compound & space group & case & functional & result & lab value \\
\hline
Bi2Fe3Cr3 & P-6m2 & - & GGA-PBEsol & net spin moment 0.89 μ_B/atom & - \\
NaS (sodium disulfide) & P6_3/mmc & - & PET-MAD-S 1.6 (machine-learned potential) & volume per atom 27.2 A^3/atom & NaS (R-3m): volume 26.23 Å³/atom (diffraction) \\
Mo3TiSe4Te4 & P3m1 & +2% biaxial strain in the (0001) plane, other dimensions held & vdW-DF2 & mean density of states in a window of roughly ±0.4 eV centred on EF 0.285 states/eV per atom & - \\
BiTl & P4/mmm & - & GGA-PBEsol & mean density of states in a window of roughly ±0.4 eV centred on EF 0.504 states/eV per atom & - \\
RbPF6 (rubidium hexafluorophosphate) & R-3 & - & r²SCAN & ρ 3.374 g/cm^3; average nearest-neighbor distance 1.786 Å; c 7.364 Å; mean distance d_avg of the 6 nearest atoms from the P site 1.618 Å & - \\
MgSn5O6 & P4mm & +0.8% biaxial strain in the (001) plane & PET-OMat-S+D3(BJ) (machine-learned potential) & volume per atom 17.2 A^3/atom & - \\
GaAs (gallium arsenide) & - & - & GFN1-xTB (tight binding) & volume per atom 24.1 A^3/atom & volume 22.59 Å³/atom (diffraction) \\
MnZrO3 & R3c & -1% biaxial strain in the (0001) plane & GGA-PBE & largest on-site spin moment 4.328 Bohr magnetons; strain energy 2.292 meV atom⁻¹; mean in-plane stress (negative in compression) -2.762 GPa & - \\
ordered Mg0.75Cd0.25O & Pm-3m & on the lattice of Mg3NiO4 & LAK & electron band mass 0.34 mₑ & - \\
NiCo4Rh & P3m1 & +1.5% uniaxial strain along [1-100] & BLYP & mean density of states in a window of roughly ±0.2 eV centred on EF 1.230 states/eV per atom; spin polarization around the Fermi energy -49.13 %; largest on-site spin moment 1.705 Bohr magnetons & - \\
NiCoGeSi & P2_1 & +2% uniaxial strain along [010] & GGA-PBE & mean density of states in a window of roughly ±0.2 eV centred on EF 0.461 states/eV per atom & - \\
rhombohedral perovskite cesium germanium iodide & - & - & PBE+D3 & volume per atom 43.5 A^3/atom & volume 42.79 Å³/atom (293 K, diffraction) \\